Relaxed structures from a DFT study of Co on Cd's site in CdS (P63mc)

They can include metastable forms and reference structures, such as a clean host or a free molecule. Learned potentials proposed many of the starting structures, and made any amorphous part.

A periodic cell (Cd23CoS24, charge +1, atomic moments summing to 3.5 μB), relaxed in r2SCAN+rVV10 with forces of up to 0.19 eV/Å left:
48
Lattice="8.2872 0 -6.7361 -4.1436 7.1769 -6.7361 4.1436 7.1769 6.7361" pbc="T T T"
S 4.117 4.769 -7.581
S 6.198 8.343 -7.601
S 2.041 8.389 -7.603
Cd 6.206 5.93 -6.764
Cd 4.18 2.395 -6.71
Co 8.278 2.389 -6.725
Cd -2.112 5.999 -6.71
Cd 2.044 5.988 -6.734
Cd 8.279 9.539 -6.741
Cd 4.135 9.571 -6.73
S 8.299 2.394 -4.466
S 4.138 2.388 -4.171
S -2.05 5.978 -4.17
S 2.051 5.977 -4.189
S 6.223 5.978 -4.23
S 0 9.571 -4.225
S 4.153 9.582 -4.197
S 8.319 9.559 -4.194
S 6.229 13.175 -4.234
Cd 6.244 1.21 -3.409
Cd 4.146 4.8 -3.385
Cd 8.289 4.773 -3.412
Cd -2.073 8.388 -3.405
Cd 2.079 8.373 -3.375
Cd 6.235 8.375 -3.383
Cd 0.023 11.958 -3.383
Cd 4.157 11.987 -3.38
Cd 8.284 11.959 -3.387
Cd 2.049 1.216 -3.327
Cd 0.013 4.744 -3.332
S 8.305 4.792 -0.869
S 4.136 4.788 -0.842
S 2.054 8.316 -0.835
S 6.259 8.374 -0.84
S -0.003 11.947 -0.84
S 4.105 11.988 -0.837
S 1.83 1.314 -0.732
S -0.009 4.517 -0.741
S 10.58 8.511 -0.745
Cd 4.145 9.559 -0.056
Cd 4.094 2.399 -0.022
Cd 2.053 5.927 0.025
Cd 6.218 5.979 -0.004
Cd 10.384 6.008 -0.034
S 6.223 6.012 2.545
S 4.158 9.571 2.496
S 2.08 5.994 2.562
Cd 2.116 8.4 3.391

A periodic cell (Cd23CoS24, charge +3), relaxed in r2SCAN+rVV10:
48
Lattice="8.2872 0 -6.7361 -4.1436 7.1769 -6.7361 4.1436 7.1769 6.7361" pbc="T T T"
S 4.109 4.769 -7.601
S 6.203 8.348 -7.632
S 2.051 8.402 -7.627
Cd 6.147 5.958 -6.775
Cd 6.247 13.129 -6.759
Cd 4.147 2.431 -6.688
Co 8.261 2.385 -6.746
Cd 2.047 6.004 -6.739
Cd 4.144 9.577 -6.731
S 8.29 2.376 -4.614
S 6.224 5.976 -4.265
S 4.13 2.393 -4.165
S -2.061 5.974 -4.157
S 2.049 5.976 -4.194
S 0.007 9.574 -4.241
S 4.153 9.579 -4.208
S 8.311 9.555 -4.197
S 6.222 13.175 -4.248
Cd 6.208 1.185 -3.419
Cd 0.017 4.728 -3.404
Cd 4.151 4.815 -3.411
Cd 8.285 4.807 -3.435
Cd -2.043 8.384 -3.425
Cd 2.086 8.371 -3.388
Cd 6.231 8.372 -3.397
Cd 0.038 11.952 -3.389
Cd 4.146 11.976 -3.383
Cd 8.265 11.953 -3.402
S 4.153 4.797 -0.874
S 8.302 4.795 -0.903
S 2.057 8.306 -0.851
S 6.28 8.363 -0.856
S 0.001 11.943 -0.854
S 4.103 12.01 -0.844
S 1.717 1.404 -0.698
S 0.018 4.373 -0.732
S 10.665 8.568 -0.729
Cd 4.154 9.562 -0.119
Cd 4.149 2.451 -0.014
Cd 2.121 5.946 0.038
Cd 6.231 5.984 0.008
Cd 0.005 9.53 -0.006
Cd 2.019 13.117 0.056
S 6.226 6.019 2.549
S 4.141 9.567 2.454
S 2.094 5.984 2.559
Cd 2.112 8.402 3.33
Cd 6.159 8.407 3.352

A periodic cell (Cd23CoS24, charge +3, atomic moments summing to 2 μB), relaxed in r2SCAN+rVV10:
48
Lattice="8.2872 0 -6.7361 -4.1436 7.1769 -6.7361 4.1436 7.1769 6.7361" pbc="T T T"
S 4.125 4.774 -7.576
S 6.203 8.346 -7.601
S 2.052 8.39 -7.611
Cd 6.22 5.939 -6.769
Cd 4.19 2.401 -6.699
Co 8.283 2.392 -6.72
Cd -2.106 6.006 -6.708
Cd 2.06 5.993 -6.736
Cd 8.281 9.545 -6.73
Cd 4.138 9.575 -6.734
S 8.302 2.389 -4.461
S 4.137 2.383 -4.161
S -2.058 5.975 -4.167
S 2.048 5.975 -4.189
S 6.218 5.976 -4.229
S 8.312 9.549 -4.187
S -0.004 9.574 -4.242
S 4.145 9.575 -4.196
S 6.223 13.163 -4.239
Cd 6.25 1.197 -3.418
Cd 4.141 4.8 -3.382
Cd 8.284 4.771 -3.419
Cd -2.069 8.388 -3.402
Cd 2.062 8.376 -3.378
Cd 6.222 8.367 -3.372
Cd 0.009 11.951 -3.382
Cd 4.148 11.977 -3.379
Cd 8.278 11.95 -3.382
Cd 2.037 1.217 -3.336
Cd 0.009 4.747 -3.327
S 8.306 4.798 -0.875
S 4.144 4.792 -0.841
S 2.052 8.318 -0.838
S 6.267 8.381 -0.83
S 10.58 8.519 -0.752
S 0.005 11.946 -0.843
S 4.109 11.995 -0.838
S 1.84 1.303 -0.732
S -0.011 4.528 -0.743
Cd 4.143 9.565 -0.059
Cd 4.096 2.391 -0.047
Cd 2.062 5.932 0.025
Cd 6.225 5.982 0.003
Cd 10.386 6.001 -0.038
S 4.149 9.575 2.491
S 2.075 5.998 2.561
S 6.215 6.009 2.551
Cd 2.114 8.396 3.404

A periodic cell (Cd23CoS24, charge -1, atomic moments summing to 2 μB), relaxed in r2SCAN+rVV10 with forces of up to 0.11 eV/Å left:
48
Lattice="8.2872 0 -6.7361 -4.1436 7.1769 -6.7361 4.1436 7.1769 6.7361" pbc="T T T"
Cd 6.139 8.424 -10.173
Cd 4.149 4.792 -10.115
S 4.124 4.774 -7.568
S 2.049 8.382 -7.605
S 6.191 8.366 -7.612
Cd 6.245 5.947 -6.781
Cd 4.231 2.362 -6.736
Cd -2.085 6.013 -6.737
Cd 2.052 5.982 -6.748
Cd 8.269 9.549 -6.746
Cd 4.129 9.576 -6.745
S 8.284 2.399 -4.468
S 4.132 2.384 -4.18
S -2.048 5.983 -4.184
S 2.049 5.973 -4.197
S 6.218 5.984 -4.22
S -0.004 9.572 -4.221
S 4.149 9.57 -4.198
S 8.323 9.561 -4.194
S 6.224 13.17 -4.227
Cd 6.291 1.244 -3.434
Cd 8.285 4.702 -3.426
Cd 4.145 4.791 -3.376
Cd 2.063 8.371 -3.372
Cd 6.238 8.371 -3.371
Cd 4.158 11.979 -3.379
Cd 2.061 1.202 -3.297
Cd -0.004 4.763 -3.276
Cd 10.401 8.4 -3.25
S 8.307 4.799 -0.864
S 1.91 1.247 -0.764
S 4.114 4.782 -0.825
S 2.054 8.323 -0.83
S 6.253 8.373 -0.829
S 4.121 11.949 -0.839
S -0.007 11.95 -0.83
S -0.028 4.585 -0.747
S 10.571 8.515 -0.725
Co 0.07 2.403 -0.05
Cd 10.373 6.082 -0.055
Cd 4.071 2.354 -0.043
Cd 1.987 5.916 0.021
Cd 6.211 5.963 -0.018
Cd 4.141 9.54 -0.018
S 6.219 5.996 2.533
S 4.156 9.575 2.516
S 2.063 6.015 2.572
Cd 4.141 4.788 3.359

A periodic cell (Cd23CoS24, atomic moments summing to 2.7 μB), relaxed in r2SCAN+rVV10:
48
Lattice="8.2872 0 -6.7361 -4.1436 7.1769 -6.7361 4.1436 7.1769 6.7361" pbc="T T T"
S 4.12 4.777 -7.573
S 6.199 8.34 -7.6
S 2.044 8.386 -7.598
Cd 6.236 5.925 -6.773
Cd 4.197 2.383 -6.724
Co 8.278 2.387 -6.73
Cd -2.109 6.025 -6.723
Cd 2.049 5.985 -6.742
Cd 8.276 9.541 -6.745
Cd 4.136 9.564 -6.738
S 8.295 2.397 -4.409
S 4.133 2.384 -4.176
S -2.046 5.978 -4.176
S 2.056 5.976 -4.196
S 6.223 5.983 -4.226
S 0.004 9.575 -4.223
S 4.152 9.576 -4.198
S 8.317 9.559 -4.198
S 6.227 13.169 -4.224
Cd 6.26 1.222 -3.414
Cd 4.149 4.795 -3.384
Cd 8.291 4.75 -3.415
Cd -2.097 8.4 -3.415
Cd 2.072 8.374 -3.377
Cd 6.235 8.373 -3.379
Cd 4.154 11.981 -3.378
Cd 8.292 11.961 -3.382
Cd 2.047 1.217 -3.309
Cd 0.01 4.753 -3.312
S 8.306 4.789 -0.864
S 1.877 1.289 -0.754
S -0.002 4.57 -0.759
S 4.141 4.788 -0.838
S 2.057 8.321 -0.836
S 6.253 8.379 -0.837
S 10.53 8.478 -0.758
S -0.001 11.943 -0.835
S 4.102 11.983 -0.836
Cd 4.078 2.381 -0.034
Cd 2.034 5.92 0.013
Cd 6.223 5.978 -0.007
Cd 10.378 6.025 -0.037
Cd 4.139 9.56 -0.046
S 6.224 6.011 2.54
S 4.154 9.575 2.492
S 2.076 6.004 2.56
Cd 4.158 4.788 3.356
Cd 2.115 8.398 3.421

A periodic cell (Cd23CoS24, charge +2, atomic moments summing to 1.2 μB), relaxed in r2SCAN+rVV10 with forces of up to 0.18 eV/Å left:
48
Lattice="8.2872 0 -6.7361 -4.1436 7.1769 -6.7361 4.1436 7.1769 6.7361" pbc="T T T"
S 4.122 4.776 -7.568
S 6.197 8.348 -7.609
S 2.054 8.389 -7.608
Cd 6.232 5.94 -6.777
Cd 4.218 2.39 -6.71
Co 8.282 2.388 -6.726
Cd -2.099 6.016 -6.716
Cd 2.055 5.989 -6.73
Cd 8.284 9.532 -6.733
Cd 4.138 9.58 -6.729
S 8.293 2.403 -4.429
S 4.133 2.384 -4.168
S -2.058 5.975 -4.168
S 2.039 5.973 -4.186
S 6.202 5.989 -4.231
S -0.005 9.566 -4.245
S 4.144 9.579 -4.19
S 8.314 9.555 -4.188
S 6.226 13.174 -4.243
Cd 6.261 1.215 -3.418
Cd 4.135 4.8 -3.381
Cd 8.27 4.768 -3.428
Cd -2.104 8.404 -3.424
Cd 2.06 8.374 -3.372
Cd 6.226 8.376 -3.367
Cd 0.01 11.945 -3.378
Cd 4.15 11.988 -3.381
Cd 8.275 11.958 -3.378
Cd 2.042 1.204 -3.315
Cd 0 4.748 -3.297
S 8.309 4.8 -0.878
S 1.865 1.29 -0.756
S 4.133 4.783 -0.836
S 2.07 8.318 -0.831
S 6.279 8.374 -0.829
S 10.557 8.491 -0.76
S 0.016 11.931 -0.835
S 4.111 11.985 -0.839
S 0.004 4.558 -0.748
Cd 4.075 2.37 -0.058
Cd 10.396 6.016 -0.057
Cd 4.161 9.56 -0.056
Cd 2.039 5.925 0.03
Cd 6.219 5.97 -0.006
S 6.212 6.002 2.538
S 4.159 9.58 2.496
S 2.078 6.005 2.571
Cd 2.121 8.407 3.411

A periodic cell (Cd23CoS24, charge +2, atomic moments summing to 2.7 μB), relaxed in r2SCAN+rVV10:
48
Lattice="8.2872 0 -6.7361 -4.1436 7.1769 -6.7361 4.1436 7.1769 6.7361" pbc="T T T"
S 4.121 4.774 -7.582
S 6.199 8.346 -7.601
S 2.049 8.391 -7.606
Cd 6.207 5.943 -6.763
Cd 4.178 2.406 -6.699
Co 8.281 2.39 -6.724
Cd -2.108 5.994 -6.707
Cd 2.054 5.992 -6.733
Cd 8.281 9.542 -6.732
Cd 4.139 9.574 -6.729
S 8.305 2.389 -4.463
S 4.137 2.381 -4.161
S -2.051 5.976 -4.169
S 2.05 5.976 -4.192
S 6.221 5.976 -4.23
S -0.002 9.57 -4.236
S 4.149 9.577 -4.198
S 8.316 9.554 -4.189
S 6.225 13.169 -4.239
Cd 6.246 1.198 -3.406
Cd 4.144 4.8 -3.385
Cd 8.285 4.769 -3.41
Cd -2.068 8.384 -3.397
Cd 2.071 8.373 -3.375
Cd 6.226 8.371 -3.377
Cd 0.014 11.954 -3.383
Cd 4.15 11.977 -3.376
Cd 8.28 11.955 -3.385
Cd 2.038 1.216 -3.33
Cd 0.013 4.743 -3.334
S 8.306 4.796 -0.871
S 4.138 4.792 -0.846
S 2.05 8.317 -0.838
S 6.267 8.377 -0.839
S 10.581 8.526 -0.753
S 0.001 11.943 -0.845
S 4.108 11.996 -0.838
S 1.834 1.306 -0.722
S -0.025 4.52 -0.746
Cd 4.147 9.564 -0.068
Cd 4.104 2.401 -0.032
Cd 2.057 5.933 0.027
Cd 6.222 5.982 0.001
Cd 10.389 6 -0.033
S 6.22 6.012 2.548
S 4.155 9.575 2.48
S 2.074 5.996 2.561
Cd 2.118 8.397 3.389

A periodic cell (Cd23CoS24, charge +2, atomic moments summing to 4.2 μB), relaxed in r2SCAN+rVV10 with forces of up to 0.13 eV/Å left:
48
Lattice="8.2872 0 -6.7361 -4.1436 7.1769 -6.7361 4.1436 7.1769 6.7361" pbc="T T T"
S 4.13 4.771 -7.587
S 2.05 8.387 -7.606
S 6.204 8.355 -7.605
Cd 6.199 5.952 -6.763
Cd 4.161 2.406 -6.708
Cd -2.102 5.982 -6.707
Cd 2.062 5.99 -6.729
Cd 8.286 9.546 -6.733
Cd 4.138 9.573 -6.727
S 8.299 2.387 -4.493
S 4.138 2.387 -4.174
S -2.056 5.98 -4.175
S 2.052 5.977 -4.188
S 6.224 5.98 -4.238
S -0.006 9.572 -4.229
S 4.143 9.579 -4.198
S 8.314 9.556 -4.188
S 6.225 13.17 -4.235
Cd 2.046 1.207 -3.355
Cd 6.224 1.192 -3.403
Cd 0.011 4.743 -3.362
Cd 4.151 4.803 -3.387
Cd 8.276 4.784 -3.405
Cd -2.062 8.379 -3.4
Cd 2.069 8.37 -3.374
Cd 6.224 8.379 -3.379
Cd 0.016 11.954 -3.38
Cd 4.146 11.977 -3.378
Cd 8.283 11.956 -3.389
S 8.301 4.791 -0.87
S 4.133 4.791 -0.847
S 2.054 8.324 -0.835
S 6.254 8.372 -0.837
S 0.001 11.954 -0.84
S 4.12 11.992 -0.837
S 1.822 1.33 -0.737
S 0.001 4.502 -0.744
S 10.6 8.52 -0.72
Co 0.007 2.397 0.008
Cd 4.123 2.416 -0.019
Cd 2.074 5.946 0.033
Cd 6.22 5.979 -0.002
Cd 10.381 5.989 -0.03
Cd 4.144 9.563 -0.048
S 6.218 6.002 2.55
S 4.142 9.558 2.509
S 2.074 5.984 2.568
Cd 2.095 8.386 3.393

A periodic cell (Cd47CoS48, charge +1, atomic moments summing to 3.5 μB), relaxed in r2SCAN+rVV10:
96
Lattice="0 0 13.4722 12.4308 7.1769 0 0 14.3539 0" pbc="T T T"
Cd 4.098 2.406 0.005
Cd 2.061 5.931 0.016
Cd 6.218 5.98 0.006
Cd 8.325 9.582 0.01
Co 12.428 9.564 0.011
Cd 2.025 13.182 0.011
Cd 6.202 13.158 0.007
Cd 12.426 16.731 0.006
S 12.423 9.563 2.276
S 4.134 2.397 2.535
S 2.073 5.967 2.543
S 6.218 5.98 2.542
S 0.002 9.568 2.542
S 4.146 9.569 2.535
S 8.298 9.577 2.537
S 10.359 13.147 2.524
S 2.064 13.161 2.535
S 6.216 13.158 2.543
S 8.29 16.746 2.53
S 10.372 20.34 2.528
Cd 2.057 1.203 3.323
Cd 10.369 8.375 3.333
Cd 12.424 11.943 3.321
Cd 4.155 4.785 3.39
Cd 2.075 8.372 3.378
Cd 6.217 8.372 3.377
Cd 4.145 11.96 3.378
Cd 8.283 11.97 3.388
Cd 10.36 15.546 3.37
Cd 6.216 15.554 3.373
Cd 8.294 19.139 3.371
Cd 12.429 19.13 3.387
S 2.056 1.206 5.856
S 0 4.764 5.854
S 4.142 4.781 5.926
S 2.075 8.362 5.915
S 6.225 8.381 5.915
S 10.378 8.382 5.862
S 4.133 11.964 5.915
S 8.292 11.96 5.924
S 10.358 15.536 5.908
S 6.208 15.557 5.911
S 8.302 19.144 5.91
S 12.429 19.142 5.924
Cd 0.004 2.393 6.723
Cd 4.128 2.384 6.743
Cd 2.058 5.968 6.739
Cd 6.222 5.982 6.733
Cd 10.363 6 6.746
Cd -0.001 9.563 6.733
Cd 4.144 9.569 6.747
Cd 8.307 9.563 6.741
Cd 10.377 13.144 6.742
Cd 2.068 13.177 6.738
Cd 6.212 13.16 6.733
Cd 8.289 16.745 6.735
S 0.004 2.391 9.255
S 2.046 5.963 9.289
S 6.216 5.979 9.274
S 10.362 6.014 9.299
S 0.003 9.566 9.273
S 4.146 9.567 9.291
S 8.318 9.55 9.295
S 10.388 13.139 9.292
S 2.075 13.186 9.288
S 6.215 13.156 9.273
S 4.119 16.728 9.293
S 8.291 16.745 9.281
Cd 2.045 1.206 10.144
Cd 0.002 4.749 10.145
Cd 4.144 4.783 10.082
Cd 8.29 4.785 10.101
Cd 2.071 8.365 10.107
Cd 6.222 8.371 10.107
Cd 10.393 8.394 10.144
Cd 0.005 11.959 10.08
Cd 4.142 11.964 10.105
Cd 8.287 11.96 10.079
Cd 6.215 15.549 10.101
Cd 10.363 15.544 10.099
S 4.142 4.783 12.627
S 8.315 4.805 12.647
S 8.276 11.957 12.622
S 10.366 15.496 12.645
S 6.169 15.558 12.648
S 12.428 19.128 12.623
S 1.855 1.329 12.726
S 0.013 4.527 12.73
S 2.06 8.325 12.652
S 6.251 8.386 12.651
S 10.569 8.493 12.749
S 4.102 11.992 12.65
Cd 10.39 6.004 13.469
Cd 4.137 9.567 13.467
Cd 10.358 13.1 13.468
Cd 8.283 16.738 13.462

A periodic cell (Cd47CoS48, atomic moments summing to 2.7 μB), relaxed in r2SCAN+rVV10:
96
Lattice="0 0 13.4722 12.4308 7.1769 0 0 14.3539 0" pbc="T T T"
Cd 2.026 5.91 0.001
Cd 8.351 9.562 0
Co 12.425 9.563 0.003
Cd 2.024 13.211 0.001
S -0.001 2.392 2.325
S 4.141 2.392 2.526
S 2.074 5.977 2.538
S 6.217 5.98 2.538
S 10.361 5.983 2.525
S 4.143 9.568 2.537
S 8.289 9.57 2.537
S 2.067 13.157 2.539
S 6.214 13.156 2.539
S 10.358 13.152 2.526
S 8.287 16.745 2.529
S 12.429 16.745 2.539
Cd 2.036 1.22 3.309
Cd 10.399 8.393 3.31
Cd 12.428 11.919 3.309
Cd 4.148 4.779 3.369
Cd 2.07 8.37 3.371
Cd 6.218 8.373 3.372
Cd 4.139 11.962 3.373
Cd 8.288 11.964 3.37
Cd 10.357 15.539 3.362
Cd 6.21 15.553 3.363
Cd 8.296 19.141 3.363
Cd 12.423 19.138 3.37
S 2.062 1.203 5.853
S 4.141 4.779 5.912
S 2.072 8.365 5.914
S 6.219 8.377 5.915
S 10.371 8.379 5.854
S 12.429 11.949 5.853
S 4.134 11.963 5.915
S 8.29 11.962 5.913
S 10.357 15.538 5.906
S 6.206 15.555 5.906
S 8.296 19.141 5.906
S 12.426 19.14 5.913
Cd 0.001 2.393 6.711
Cd 4.124 2.384 6.743
Cd 2.056 5.966 6.737
Cd 6.218 5.979 6.735
Cd 10.361 6.001 6.742
Cd 4.142 9.568 6.747
Cd 8.307 9.563 6.737
Cd 10.374 13.143 6.743
Cd 2.064 13.178 6.738
Cd 6.213 13.159 6.735
Cd 8.286 16.745 6.732
Cd 12.427 16.743 6.735
S 0.002 2.392 9.239
S 2.048 5.967 9.283
S 6.214 5.981 9.275
S 10.359 6.009 9.288
S 0.002 9.569 9.275
S 4.143 9.568 9.289
S 8.311 9.551 9.281
S 10.383 13.14 9.289
S 2.072 13.184 9.283
S 6.215 13.153 9.275
S 4.12 16.73 9.29
S 8.288 16.744 9.274
Cd 4.138 4.782 10.096
Cd 8.293 4.788 10.101
Cd 2.069 8.362 10.113
Cd 6.225 8.376 10.111
Cd 0.001 11.967 10.095
Cd 4.134 11.967 10.112
Cd 8.291 11.953 10.094
Cd 6.21 15.549 10.103
Cd 10.361 15.54 10.102
Cd 2.036 1.212 10.165
Cd 0.004 4.743 10.165
Cd 10.396 8.397 10.164
S 4.139 4.782 12.633
S 8.312 4.804 12.645
S 8.269 11.957 12.632
S 10.355 15.5 12.645
S 6.169 15.558 12.646
S 12.423 19.122 12.633
S 1.884 1.289 12.708
S 2.06 8.322 12.654
S 6.248 8.385 12.653
S 10.532 8.474 12.708
S 12.423 11.748 12.709
S 4.097 11.982 12.654
Cd 4.064 2.384 13.454
Cd 6.214 5.979 13.468
Cd 10.386 6.036 13.452
Cd 4.136 9.563 13.464
Cd 10.382 13.088 13.453
Cd 6.197 13.155 13.469
Cd 8.279 16.74 13.456
Cd 12.423 16.728 13.469

A periodic cell (Cd23CoS24, charge +2, net moment 5 μB), relaxed in HSE06:
48
Lattice="8.2872 0 -6.7361 -4.1436 7.1769 -6.7361 4.1436 7.1769 6.7361" pbc="T T T"
S 4.123 4.785 -7.585
S 6.206 8.34 -7.615
S 2.049 8.387 -7.607
Cd 6.213 5.935 -6.764
Cd 4.177 2.409 -6.703
Co 8.282 2.39 -6.725
Cd -2.109 6.006 -6.706
Cd 2.055 5.996 -6.736
Cd 8.283 9.541 -6.735
Cd 4.137 9.569 -6.739
S 8.274 2.397 -4.438
S 4.126 2.392 -4.176
S -2.048 5.97 -4.171
S 2.052 5.977 -4.196
S 6.212 5.99 -4.237
S 0.008 9.572 -4.222
S 4.148 9.573 -4.204
S 8.312 9.553 -4.189
S 6.223 13.153 -4.224
Cd 2.037 1.214 -3.359
Cd 6.211 1.194 -3.41
Cd 4.139 4.796 -3.376
Cd 8.271 4.786 -3.41
Cd -2.073 8.386 -3.422
Cd 2.068 8.369 -3.369
Cd 6.217 8.373 -3.368
Cd 0.012 11.958 -3.377
Cd 4.144 11.972 -3.371
Cd 8.28 11.953 -3.382
Cd 0.013 4.732 -3.35
S 8.311 4.784 -0.874
S 1.853 1.319 -0.773
S 4.154 4.794 -0.841
S 2.053 8.328 -0.831
S 6.262 8.386 -0.834
S 0.012 11.939 -0.836
S 4.102 11.997 -0.829
S 0.032 4.547 -0.743
S 10.559 8.47 -0.731
Cd 4.145 9.562 -0.057
Cd 4.116 2.41 -0.022
Cd 2.085 5.944 0.037
Cd 6.233 5.984 -0.002
Cd 10.383 5.987 -0.022
S 6.222 6.001 2.545
S 4.147 9.571 2.477
S 2.073 6.003 2.575
Cd 2.115 8.398 3.394

A periodic cell (Cd23CoS24, charge +1, net moment 4 μB), relaxed in HSE06:
48
Lattice="8.2872 0 -6.7361 -4.1436 7.1769 -6.7361 4.1436 7.1769 6.7361" pbc="T T T"
S 4.116 4.776 -7.579
S 6.197 8.349 -7.603
S 2.045 8.388 -7.605
Cd 6.185 5.95 -6.756
Cd 4.164 2.408 -6.707
Co 8.281 2.389 -6.729
Cd 2.046 5.986 -6.735
Cd 8.278 9.543 -6.74
Cd 4.136 9.57 -6.726
S 8.304 2.403 -4.438
S 4.136 2.39 -4.169
S -2.054 5.974 -4.161
S 2.054 5.979 -4.189
S 6.219 5.981 -4.225
S 0.01 9.575 -4.226
S 4.151 9.576 -4.197
S 8.31 9.558 -4.196
S 6.226 13.168 -4.228
Cd 2.043 1.214 -3.351
Cd 6.231 1.199 -3.409
Cd 0.014 4.746 -3.352
Cd 4.146 4.804 -3.385
Cd 8.289 4.797 -3.404
Cd -2.051 8.384 -3.402
Cd 2.08 8.374 -3.373
Cd 6.23 8.375 -3.381
Cd 0.025 11.959 -3.382
Cd 4.154 11.977 -3.376
Cd 8.281 11.953 -3.384
S 8.303 4.792 -0.867
S 4.141 4.789 -0.844
S 2.052 8.32 -0.834
S 6.261 8.373 -0.839
S 10.561 8.494 -0.775
S 0 11.942 -0.842
S 4.108 11.986 -0.837
S 1.852 1.277 -0.737
S -0.023 4.555 -0.737
Cd 4.144 9.56 -0.06
Cd 4.111 2.408 -0.018
Cd 2.072 5.94 0.029
Cd 6.22 5.981 0
Cd 10.386 5.984 -0.024
Cd 2.035 13.146 0.037
S 6.227 6.008 2.546
S 4.154 9.573 2.487
S 2.083 5.994 2.563
Cd 2.11 8.401 3.362

A periodic cell (Cd23CoS24, net moment 3 μB), relaxed in HSE06:
48
Lattice="8.2872 0 -6.7361 -4.1436 7.1769 -6.7361 4.1436 7.1769 6.7361" pbc="T T T"
S 4.123 4.777 -7.574
S 6.203 8.348 -7.596
S 2.047 8.384 -7.594
Cd 6.228 5.936 -6.769
Cd 4.184 2.386 -6.724
Co 8.281 2.387 -6.732
Cd -2.104 6.011 -6.723
Cd 2.052 5.984 -6.744
Cd 8.28 9.546 -6.744
Cd 4.136 9.563 -6.737
S 8.293 2.398 -4.369
S 4.136 2.389 -4.179
S -2.052 5.977 -4.179
S 2.059 5.978 -4.199
S 6.22 5.982 -4.222
S 0.005 9.574 -4.219
S 4.151 9.575 -4.199
S 8.311 9.562 -4.199
S 6.225 13.164 -4.222
Cd 6.25 1.213 -3.408
Cd 4.148 4.796 -3.382
Cd 8.291 4.761 -3.408
Cd -2.089 8.394 -3.41
Cd 2.072 8.373 -3.378
Cd 6.233 8.372 -3.38
Cd 4.152 11.979 -3.378
Cd 8.29 11.96 -3.381
Cd 2.051 1.213 -3.325
Cd 0.01 4.757 -3.326
S 8.302 4.786 -0.858
S 1.914 1.268 -0.77
S -0.002 4.61 -0.772
S 4.144 4.79 -0.838
S 2.059 8.329 -0.838
S 6.244 8.379 -0.84
S 10.498 8.459 -0.772
S -0.001 11.944 -0.837
S 4.109 11.979 -0.838
Cd 4.09 2.387 -0.03
Cd 2.044 5.931 0.012
Cd 6.222 5.981 -0.007
Cd 10.375 6.014 -0.033
Cd 4.138 9.562 -0.039
S 6.222 6.004 2.538
S 4.151 9.573 2.501
S 2.079 5.999 2.557
Cd 4.158 4.786 3.357
Cd 2.107 8.395 3.408

A periodic cell (Cd23CoS24, charge -1, net moment 2 μB), relaxed in HSE06 with forces of up to 0.15 eV/Å left:
48
Lattice="8.2872 0 -6.7361 -4.1436 7.1769 -6.7361 4.1436 7.1769 6.7361" pbc="T T T"
Cd 6.14 8.42 -10.168
Cd 4.147 4.792 -10.117
S 4.121 4.779 -7.573
S 2.056 8.381 -7.6
S 6.195 8.368 -7.603
Cd 6.239 5.95 -6.776
Cd 4.227 2.366 -6.739
Cd -2.085 6.005 -6.735
Cd 2.053 5.982 -6.749
Cd 4.132 9.576 -6.745
Cd 8.273 9.552 -6.745
S 8.286 2.404 -4.424
S 4.134 2.387 -4.183
S -2.051 5.98 -4.184
S 2.053 5.976 -4.2
S 6.213 5.985 -4.214
S -0.003 9.571 -4.218
S 4.147 9.569 -4.199
S 8.314 9.563 -4.196
S 6.22 13.166 -4.221
Cd 6.288 1.242 -3.432
Cd 8.285 4.709 -3.422
Cd 4.144 4.789 -3.377
Cd 2.061 8.371 -3.373
Cd 6.237 8.37 -3.372
Cd 4.154 11.978 -3.381
Cd 2.063 1.201 -3.303
Cd -0.002 4.765 -3.277
Cd 10.393 8.395 -3.257
S 8.304 4.797 -0.857
S 1.953 1.219 -0.78
S -0.033 4.627 -0.756
S 4.123 4.785 -0.828
S 2.058 8.333 -0.832
S 6.246 8.375 -0.831
S -0.007 11.947 -0.834
S 4.125 11.947 -0.841
S 10.536 8.494 -0.741
Co 0.081 2.399 -0.055
Cd 10.374 6.078 -0.051
Cd 4.077 2.357 -0.041
Cd 1.991 5.92 0.013
Cd 6.212 5.968 -0.018
Cd 4.141 9.543 -0.009
S 6.216 5.99 2.53
S 4.151 9.572 2.522
S 2.066 6.009 2.564
Cd 4.14 4.786 3.357

A periodic cell (Cd23CoS24, charge +3), relaxed in HSE06:
48
Lattice="8.2872 0 -6.7361 -4.1436 7.1769 -6.7361 4.1436 7.1769 6.7361" pbc="T T T"
S 4.11 4.774 -7.598
S 2.056 8.398 -7.634
S 6.203 8.357 -7.642
Cd 6.114 5.989 -6.762
Cd 6.244 13.09 -6.752
Co 8.27 2.388 -6.745
Cd 4.11 2.453 -6.675
Cd 2.049 6.004 -6.735
Cd 4.145 9.578 -6.733
S 8.291 2.382 -4.639
S 6.213 5.979 -4.263
S 6.223 13.162 -4.251
S 4.129 2.4 -4.158
S 2.049 5.981 -4.191
S 8.306 9.55 -4.193
S 0.011 9.578 -4.247
S 4.151 9.578 -4.212
S -2.066 5.964 -4.149
Cd 6.168 1.154 -3.415
Cd 0.021 4.727 -3.449
Cd 4.144 4.822 -3.403
Cd 8.275 4.858 -3.425
Cd -2 8.36 -3.423
Cd 2.086 8.376 -3.385
Cd 6.22 8.374 -3.392
Cd 8.259 11.94 -3.394
Cd 0.044 11.95 -3.384
Cd 4.147 11.967 -3.381
S 4.154 4.8 -0.869
S 8.302 4.794 -0.906
S 6.282 8.364 -0.852
S 0.003 11.941 -0.854
S 2.048 8.31 -0.847
S 4.109 12.014 -0.842
S 1.7 1.408 -0.692
S 0.019 4.357 -0.715
S 10.689 8.582 -0.714
Cd 4.152 9.564 -0.128
Cd 4.189 2.465 -0.01
Cd 6.236 5.985 0.007
Cd -0.002 9.535 -0.001
Cd 2.158 5.972 0.056
Cd 2.023 13.072 0.073
S 4.142 9.565 2.444
S 6.228 6.009 2.549
S 2.097 5.983 2.57
Cd 2.111 8.405 3.288
Cd 6.161 8.395 3.297
